Simulation summary

Calculations on InGa3As2Sb2 [Pm] with CHGNet 0.3.0+D3(BJ) (machine-learned potential) yield an atomic volume of 26.8 Å³ per atom.

Calculations on Pb3CdSSe3 [R3m] (+2% (0001) biaxial strain) with GGA-PBE yield a hole effective mass (harmonic mean over directions) of 0.223 mₑ, a strain-induced change in total energy of 5.210 meV/atom and a mean biaxial stress (tension positive) of 1.468 GPa.

With PW91, we obtain for TiSi2O6 [C222] a calculated energy band gap of 4.16 eV.

With GGA-PBEsol, we obtain for ordered Zr0.75Hf0.25O2 [Pmm2] an electron effective mass of 0.79 mₑ.

With PET-OMat-S (machine-learned potential), we obtain for GeSc2S4 [I-4m2] (remark: without LO-TO splitting) a highest phonon wavenumber at q = 0 (without LO–TO splitting) of 309 cm⁻¹.

With GGA-PBE, we obtain for PdAuSn8 [C222] (+1.5% (001) biaxial strain) a cell parameter a of 6.675 Å, a b lattice parameter of 11.87 Å, a lattice constant c of 6.523 Å, a ρ of 8.050 g/cm3, an average nearest-neighbor distance ⟨dNN⟩ of 2.847 Å and a smallest first-neighbour distance of gold of 2.913 Å.

In the lab, BaTiO3 (R3m) at ambient pressure shows a volume of 12.83 Å³/atom (diffraction). Calculations on rhombohedral BaTiO3 [R3m] (at 4 GPa) with PET-MAD-S 1.6 (machine-learned potential) yield an atomic volume of 12.6 Å³ per atom.

Calculations on La2FeCoO6 [C2/m] with GGA-PBEsol yield an electronic density of states near the Fermi level (within about 0.4 eV) of 0.538 states/eV per atom, a spin polarisation of the electronic states near the Fermi level of -52.35 % and a largest local spin magnetic moment μ_spin of 2.708 μ_B.

Calculations on ordered CuIn0.25Ga0.75O2 [P-3m1] with GGA-PBEsol yield an atomic volume of 11.6 Å³ per atom.

Calculations on TiNb [Pm-3m] with LDA (VWN) yield an electronic DOS g(EF) of 2.061 states/eV per atom.

With optB88-vdW, we obtain for CuCd [Pm-3m] an atomic volume of 16.3 Å³ per atom.

With GGA-PBE, we obtain for Sr2RuNbO6 [I4/m] (ε_biax = +2.25% in the (001) plane, all other strains zero) a calculated energy band gap of 0.00 eV.

With PET-OMAD-S (machine-learned potential), we obtain for Hf2TiMoN4 [R3m] an atomic volume of 10.5 Å³ per atom.

When MoN (P63mc) is measured, the volume is 10.01 Å³/atom (diffraction). With vdW-DF-C09, we obtain for NiAs-type MoN [P6_3/mmc] an atomic volume of 10.0 Å³ per atom.

Calculations on SnSi2 [P-3m1] with TPSS yield an electronic density of states near the Fermi level (within about 0.2 eV) of 0.312 states/eV per atom.

With DFT-LDA, we obtain for SbTiNbO6 [P-1] (-1% biaxial strain in the (001) plane) a calculated energy band gap of 2.27 eV.

When KN3 (body-centred tetragonal, I4/mcm) is measured, the density is 2.04 g/cm³. Calculations on KN3 [P4/mmm] with GGA-PBEsol yield a ρ of 1.972 g/cm3, an average nearest-neighbor distance ⟨dNN⟩ of 1.623 Å, a cell parameter a of 3.547 Å, a lattice constant c of 5.428 Å and an average K-site bond length (8 nearest neighbors) of 2.938 Å.

Calculations on ZrSSe [P2/m] with PBE+D3(BJ) yield a ρ of 4.838 g/cm3, an average nearest-neighbor distance ⟨dNN⟩ of 2.600 Å, a cell parameter a of 5.914 Å, a b lattice parameter of 3.683 Å, a lattice constant c of 6.375 Å and a β (conventional cell) of 91.08 deg.

With MACE-MPA-0 (machine-learned potential), we obtain for Ta2Ru2Ni3Si8 [R3m] (+1.5% (0001) biaxial strain) an atomic volume of 15.2 Å³ per atom.

In the lab, Se (P3121) shows a volume of 27.10 Å³/atom (diffraction). With GGA-PBEsol, we obtain for trigonal Se (remark: doubtful: it relaxed to a cell whose proportions differ from the given one's by over 8%) an atomic volume of 24.0 Å³ per atom.

With GGA-PBE, we obtain for ordered Ta0.5Nb0.5P [Imm2] a Hill-averaged shear modulus GH of 112.6 GPa, a modulus of elasticity (Hill average) of 283.8 GPa, an isotropic Poisson ratio (VRH) of 0.260, a polycrystalline longitudinal sound velocity of 6.306 km s⁻¹, a transverse elastic wave velocity in the polycrystal of 3.590 km s⁻¹ and a Debye temperature derived from elastic moduli of 471.9 K.

With MACE-MPA-0 (machine-learned potential), we obtain for NiPt2 [Fm-3m] an incompressibility of 176 GPa.

Calculations on Pb3S2Se [P-3m1] with GGA-PBE (remark: doubtful: it includes the strain energy of another functional's geometry) yield an enthalpy of formation of -0.54 eV/atom.

With r²SCAN, we obtain for orthorhombic ZnSiN2 (at p = 15 GPa) (remark: doubtful) a hole effective mass (harmonic mean over directions) of 1.194 mₑ.

With Tersoff (force field), we obtain for ordered Si0.5Ge0.5 [Pmma] (uniaxial strain ε = +3.6% along [001]) a strain-induced change in total energy of 8.907 meV/atom and a stress along the uniaxial loading direction (positive for tension) of 3.763 GPa.

Calculations on TaCo7 [P4/mmm] with PET-OMat-S (machine-learned potential) yield a Hill-averaged shear modulus GH of 100.1 GPa, a modulus of elasticity (Hill average) of 255.4 GPa, a stiffness matrix element C11 of 280.4 GPa, a stiffness matrix element C12 of 153.2 GPa, a stiffness matrix element C13 of 148.6 GPa and a stiffness matrix element C33 of 252.3 GPa.

With GGA-PBE, we obtain for FeCoC2 [Pmc2_1] a calculated energy band gap of 0.00 eV.

With GGA-PBEsol, we obtain for ordered Ge0.5Si0.5O2 [P321] (+1% (0001) biaxial strain) an atomic volume of 17.0 Å³ per atom.

With GGA-PBE, we obtain for LaYAl2O6 [P4/mmm] (remark: doubtful) a hole effective mass (harmonic mean over directions) of 0.865 mₑ.

Calculations on Na2TiO3 [C2/c] with GGA-PBEsol yield a calculated direct band gap of 3.425 eV.

Calculations on LiNO3 [R3m] with rVV10 (remark: doubtful) yield an electron effective mass of 2.44 mₑ.

Calculations on Ba2HfNbO6 [P4/mmm] (+6.75% shear strain between [001] and [110]) with LAK yield an electronic density of states near the Fermi level (within about 0.2 eV) of 0.236 states/eV per atom.